With HSE06 hybrid DFT, we obtain for ZrRhAl5 in P4/mmm (-2.4% biaxial strain in the (100) plane, other dimensions held) a D(E) averaged from about 0.2 eV below to about 0.2 eV above E_F of 0.228 states/eV per atom.
With r2SCAN+D3(BJ), we obtain for triclinic SnTeS4 in P-1, triclinic (-1% biaxial strain in the (100) plane) a hole effective mass (harmonic mean over directions) of 0.919 m_0, a strain energy of 1.156 meV per atom and a mean biaxial stress (tension positive) of -0.715 GPa.
Calculations on K2SiAsP in Ima2 (-1.6% uniaxial strain along [001]) with DFT (PBEsol) yield a mean atomic volume of 28 Å³ per atom.
Calculations on rhombohedral WTaCo3Ir in R3m, rhombohedral with DFT-LDA (remark: doubtful: it includes the strain energy of another functional's geometry) yield an E_form of -0.2 eV atom⁻¹.
Calculations on α-O (started as C2/c) with DD-RSH-CAM yield a calculated E_g of 11.2 eV.
With HSE06 hybrid DFT, we obtain for orthorhombic Ag2CdSiSe2Te2 in Fmm2, orthorhombic (-1% biaxial strain in the (001) plane) an a of 8.394 Å, a unit-cell parameter b of 8.660 Å, a c of 12.56 Å, a density of 5.599 g cm⁻³, an avg. NN distance r_NN of 2.497 Å and a d_min(Se–first shell) of 2.299 Å.
Calculations on tetragonal Sc4ZrN5 in I4/m, tetragonal (-1% biaxial strain in the (100) plane) with DFT (PBEsol) yield a mean atomic volume of 11 Å³ per atom.
Calculations on tetragonal Ca3Ti2O7 in I4/mmm, tetragonal with GW (G0W0 from r2SCAN) yield a calculated lowest direct band-gap energy E_dir of 4.118 eV. In the lab, Ca3Ti2O7 (Cmc21) shows a band gap of 3.94 eV (single crystal, 300 K, optical absorption).
Calculations on monoclinic Na2PuCl6 in C2/m, monoclinic with HSE06 hybrid DFT yield a mean atomic volume of 32 Å³ per atom.
With PET-OMat-S (machine-learned potential), we obtain for triclinic Ir2RhSe8 in P-1, triclinic a mean atomic volume of 20 Å³ per atom.
Calculations on WMoAs2Br2 in P3m1 (+2% biaxial strain in the (0001) plane) with r2SCAN+rVV10 yield a calculated lowest direct band-gap energy E_dir of 0.908 eV.
With BEEF-vdW, we obtain for trigonal ZrHfSnS6 in P3m1, trigonal a lowest zone-center optical phonon frequency (negative if imaginary) of 12.44 cm^-1.